| Crystal | Space group | Case | Theory | Remark | Result | experiment |
|---|---|---|---|---|---|---|
| YPdF6 | P-1 | - | r2SCAN+rVV10 | - | elastic shear modulus 16 GPa; Young's modulus 41 GPa | - |
| Sn2SeS | Pmc21, No. 26 | temperature: 600, bands: hse06, carriers: electrons, doping: 19 | perturbation theory (r2SCAN) | - | optical dielectric constant (AMSET input) 13.9 | - |
| CdAs2 | I4122 | - | QSGW | - | calculated energy band gap 1.00 eV | band gap = 1.0 eV (tetragonal) |
| TlCu2Te2 | I4/mmm | (001) surface | r2SCAN+rVV10 | - | vacuum work function 3.46 eV | - |
| rock-salt HfC | Fm-3m, No. 225 | - | PBEsol | - | D_calc 12.94 g/cm3; formation energy ΔE_cp relative to the most competing phases -69 meV/atom; electronic density of states at the Fermi level N(E_F) 0.14 per eV per atom | density = 12.7 g/cm³ (ceramic, 298 K) |
| potassium cobalt oxide (K6Co2O7) | P21/c, No. 14 | - | r2SCAN+U | - | D_calc 2.84 g/cm3; formation energy ΔE_cp relative to the most competing phases -14 meV/atom | - |
| cesium copper scandium sulfide (CsCuScS3) | Cmcm, No. 63 | - | r2SCAN+rVV10 | - | E_form -1.44 eV atom⁻¹ | - |
| calcium gallium selenide (CaGa2Se4) | I-4, No. 82 | - | r2SCAN+rVV10 | - | E_form -1.12 eV atom⁻¹ | - |
| GdPt3Si | P4mm | - | r2SCAN+rVV10 | - | volume per atom 17.6 Å³ per atom | - |
| Cs2TlMgBr6 | Fm-3m | - | r2SCAN+rVV10 | - | volume per atom 34.2 Å³ per atom | - |
| Y3GeSe2 | Immm | (103) surface | r²SCAN | - | E_surf 0.70 J m-2 | - |
| CdSnAsP | I212121, No. 24 | - | r²SCAN | - | κ_L along the highest-κ direction at room temperature (r2SCAN, BTE) 11.62 W/m·K | - |
| Ag2MgSiSe4 | I-4, No. 82 | - | r2SCAN+rVV10 | - | calculated energy band gap 1.59 eV | - |
| intermetallic Ti2VMo2 | I4/mmm, No. 139 | - | r2SCAN+rVV10 | the magnetic order is undecided | net magnetization 0.00 Bohr magnetons per atom | - |
| K2TeSe3 | P21/c, No. 14 | - | r2SCAN+rVV10 | - | κ_L along the highest-κ direction at room temperature (r2SCAN, BTE) 0.83 W/m·K | - |
| indium bismuth telluride (In5Bi2Te) | I4/mcm, No. 140 | - | r2SCAN+rVV10, from the Fermi surface | - | mean plasma energy ħω_p 3.71 eV | - |
| Mo3Al2GeSi3 | I4mm, No. 107 | - | r2SCAN+rVV10 | - | hyperbolic bandwidth 0.00 eV; C*_ab 4; lightness L* 70; a* (redness/greenness) 2; b* value -3; minimum plasma energy over polarizations 2.20 eV | - |
| Ca3Pt4Cd8 | Fm-3m | - | PBEsol | - | volume per atom 20.2 Å³ per atom | volume = 20.55 Å³/atom (293 K, diffraction) |
| intermetallic Th2Cu2Sn | P4/mbm, No. 127 | (211) face | r²SCAN | - | vacuum work function 3.46 eV | - |
| Ag2HgGeSeS3 | Pmn21, No. 31 | - | r²SCAN | - | E_form -0.28 eV atom⁻¹ | - |
| Ga3O3(AsO4) | R3m, No. 160 | - | r²SCAN | - | κ_L along the highest-κ direction at room temperature (r2SCAN, BTE) 5.16 W/m·K | - |
| Mn3Cr(PO4)4 | P-1, No. 2 | - | r2SCAN+U | - | E_form -2.37 eV atom⁻¹ | - |
| Ag2CuSbTe4 | I-42m, No. 121 | (111) face | r²SCAN | - | E_surf 0.27 J m-2 | - |
| nickel rhodium silicide (Ni3RhSi4) | Pmn21, No. 31 | (101) face, without spin polarization | r²SCAN | - | E_surf 1.96 J m-2 | - |
| intermetallic Cu7Ag | Fm-3m, No. 225 | (331) face | r²SCAN | - | E_surf 1.56 J m-2 | - |
| Bi2TeSe2 | R3m | - | HSE06+D3 | - | calculated energy band gap 0.51 eV | Bi2TeSe2 (alloy, R-3m): band gap = 0.25 eV (ARPES at 10-80 K) |
| neodymium nickel bromide (NdNiBr) | P-3m1, No. 164 | - | r2SCAN+rVV10 | - | κ_L along a at room temperature (BTE, r2SCAN) 4.87 W/m·K; component of the lattice thermal conductivity tensor along b at room temperature (DFT-r2SCAN, BTE) 4.87 W/m·K; lattice thermal conductivity along the c axis at room temperature (BTE, r2SCAN) 0.80 W/m·K; κ-weighted median phonon MFP (r2SCAN, BTE, 300 K) 20.6 nm; lattice contribution to the thermal conductivity at room temperature (directional average, single isotope per element, r2SCAN + BTE) 3.55 W/m·K; τ_4ph⁻¹/τ_tot⁻¹ for heat-carrying modes (r2SCAN-BTE, T = 300 K) 7.0 % | - |
| zincite (ZnO) | - | temperature: 300 | PBEsol | - | c-axis lattice thermal conductivity at room temperature (BTE, PBEsol) 50.10 W/m·K | thermal conductivity = 54 W/(m K) (single crystal, along c, 300 K) |
| Ag3Te2 | P-421m | - | r2SCAN+rVV10 | - | elastic shear modulus 10 GPa; Young's modulus 27 GPa | - |
| scandium iron silicide (ScFeSi) | Pnma, No. 62 | - | r²SCAN | - | K_0 111 GPa | - |
| ferberite (FeWO4) | P2/c | - | r2SCAN+U | - | E_form -2.04 eV atom⁻¹ | formation enthalpy = -1155 kJ/mol, or -1.9951 eV/atom (298 K) |
| intermetallic Sc4PtZn3 | Pmmm, No. 47 | - | r²SCAN | - | D_calc 6.52 g/cm3; formation energy ΔE_cp relative to the most competing phases 3 meV/atom; cohesive energy (E_coh) 3.93 eV atom⁻¹; electronic density of states at the Fermi level N(E_F) 0.57 per eV per atom | - |